Computed values

MgZn₃SSe₃ (space group Pm, #6), +2% (001) biaxial strain | r²SCAN | lattice constant a: 8.180 Å | lattice constant b: 4.088 Å | lattice constant c: 11.02 Å | density: 4.413 g/cm³ | mean distance to the nearest neighbour: 2.437 Å | shortest distance from S to its first shell of neighbours: 2.366 Å
Pb₂ZrTiO₆ (space group Pmm2, #25), +1.2% (010) biaxial strain | GGA-PBE | lattice constant a: 4.077 Å | lattice constant b: 7.910 Å | lattice constant c: 4.517 Å | density: 7.403 g/cm³ | mean distance to the nearest neighbour: 2.040 Å | shortest distance from Ti to its first shell of neighbours: 1.743 Å
SrSbSe₂F (space group P4/nmm, #129), +1.2% (001) biaxial strain | PBE+D3(BJ) | lattice constant a: 4.125 Å | lattice constant c: 14.11 Å | density: 5.342 g/cm³ | mean distance to the nearest neighbour: 2.609 Å | shortest distance from Sb to its first shell of neighbours: 2.547 Å | longest distance from Sb to its first shell of neighbours: 2.547 Å; vs measured: unstrained SrSbSe2F (P4/nmm): a = 4.193, c = 14.214 Å (powder diffraction)
orthorhombic ZnSb, uniaxial strain ∥ [100]: +2% | r²SCAN | lattice constant a: 6.341 Å | lattice constant b: 7.702 Å | lattice constant c: 8.091 Å | density: 6.291 g/cm³ | mean distance to the nearest neighbour: 2.659 Å | shortest distance from Zn to its first shell of neighbours: 2.657 Å; vs measured: ZnSb (Pbca): a = 6.218, b = 7.741, c = 8.115 Å (diffraction, on the paper's own axes); unstrained ZnSb (Pbca): density 6.33 g/cm³ (300 K)
filled skutterudite LaFe₄Sb₁₂ | GGA-PBE | lattice constant a: 9.184 Å; vs measured: a = 9.14 Å (powder, X-ray diffraction)
TiGeSi2O8 (space group Immm), -2% biaxial strain in the (100) plane | r²SCAN | lattice constant a: 5.669 Å | lattice constant b: 5.999 Å | lattice constant c: 6.074 Å | density: 4.898 g/cm³ | mean distance to the nearest neighbour: 1.794 Å | shortest distance from O to its first shell of neighbours: 1.750 Å
MnTe (space group Cmcm, #63), +4.5% (001) biaxial strain | GGA-PBEsol | lattice constant a: 4.107 Å | lattice constant b: 7.678 Å | lattice constant c: 5.644 Å | density: 6.812 g/cm³ | mean distance to the nearest neighbour: 2.804 Å | shortest distance from Te to its first shell of neighbours: 2.804 Å; vs measured: unstrained MnTe (α, NiAs type, P63/mmc): density 6.08 g/cm³ (293 K, X-ray unit cell volume)
Mo3Al8 (space group C2/m), -3% uniaxial strain along [010] | r²SCAN | lattice constant a: 9.240 Å | lattice constant b: 3.522 Å | lattice constant c: 10.14 Å | density: 5.164 g/cm³ | mean distance to the nearest neighbour: 2.601 Å | shortest distance from Mo to its first shell of neighbours: 2.523 Å; vs measured: unstrained Mo3Al8 (monoclinic, C2/m): density 5.049 g/cm³ (phase stable above 1403 K, X-ray)
nevskite (BiSe), -0.8% (0001) biaxial strain | PBE+D3(BJ) | lattice constant a: 4.187 Å | lattice constant c: 22.77 Å | density: 8.300 g/cm³ | mean distance to the nearest neighbour: 2.926 Å | shortest distance from Bi to its first shell of neighbours: 2.862 Å | longest distance from Bi to its first shell of neighbours: 3.402 Å; vs measured: unstrained BiSe (P-3m1): a = 5.99 Å (298 K), density 7.98 g/cm³
MoCr₂Si₆ (space group C222, #21) | GGA-PBE | lattice constant a: 4.505 Å | lattice constant b: 7.755 Å | lattice constant c: 6.440 Å | density: 5.439 g/cm³ | mean distance to the nearest neighbour: 2.481 Å | shortest distance from Si to its first shell of neighbours: 2.454 Å
YSc2AlN4 (space group I-4m2) | GGA-PBE | lattice constant a: 4.590 Å | lattice constant c: 8.973 Å | density: 4.599 g/cm³ | mean distance to the nearest neighbour: 2.191 Å
wurtzite SiGe, -1.6% (0001) biaxial strain | GGA-PBEsol | lattice constant a: 3.838 Å | lattice constant c: 6.473 Å | density: 4.051 g/cm³ | mean distance to the nearest neighbour: 2.367 Å | shortest distance from Ge to its first shell of neighbours: 2.367 Å | longest distance from Ge to its first shell of neighbours: 2.403 Å